Simulation summary

Formula & Symmetry & System & Theory & Average volume per atom [A^3/atom] & experimental value \\
\hline
NbTi3Si8 & Pmm2 & +1% uniaxial strain along [100] & PBEsol & 14.1 & - \\
Ba2Mn3As4 & I222 & - & PBE & 24.0 & - \\
TaSiCSn & Pmm2 & at 10 GPa & PET-OMat-S (machine-learned potential) & 15.9 & - \\
SiO$_{2}$ & C2, #5 & -2% biaxial strain in the (001) plane & LDA & 16.1 & unstrained SiO2 (P3221): volume = 12.58 Å³/atom (298 K, diffraction) \\
Pd$_{2}$Ni$_{2}$SiGe$_{3}$ & Pm, #6 & -1% biaxial strain in the (001) plane & PBEsol & 14.0 & - \\
YScP2 & P4/mmm & - & PW91 & 20.8 & - \\
Pb$_{2}$FeNbO$_{6}$ & Pmm2, #25 & no spin & PBEsol & 12.1 & - \\
Ge2Bi2STe4 & Cm & - & LDA & 30.0 & - \\
Hf$_{2}$NbN$_{3}$ & I4/mmm, #139 & +1.2% uniaxial strain along [001] & MACE-MPA-0 (machine-learned potential) & 11.6 & - \\
Na$_{2}$MgGeO$_{4}$ & C2/m, #12 & -3% biaxial strain in the (001) plane & PBEsol & 9.8 & - \\
ZrPtS$_{4}$ & C2/m, #12 & - & r2SCAN+rVV10 & 21.1 & - \\
SiPb & I-4m2, #119 & - & LDA & 22.9 & - \\